Simulation summary

Formula	Symmetry	Case	Method	Result	measured
Zr2Ir	I4/mcm	-	DFT-r2SCAN	unit-cell parameter a 6.504 Å; cell length c 5.786 Å	a = 6.51 Å (polycrystal, powder X-ray diffraction)
2H-MoSe2	-	Ca at the Mo position, 12.5% Ca substitution	r2SCAN+D3(BJ)	unit-cell parameter a 3.383 Å; cell length c 12.87 Å; mean dopant-site bond length (CN = 6) 2.707 Å; ΔV_atom/V_atom 3.844 %	-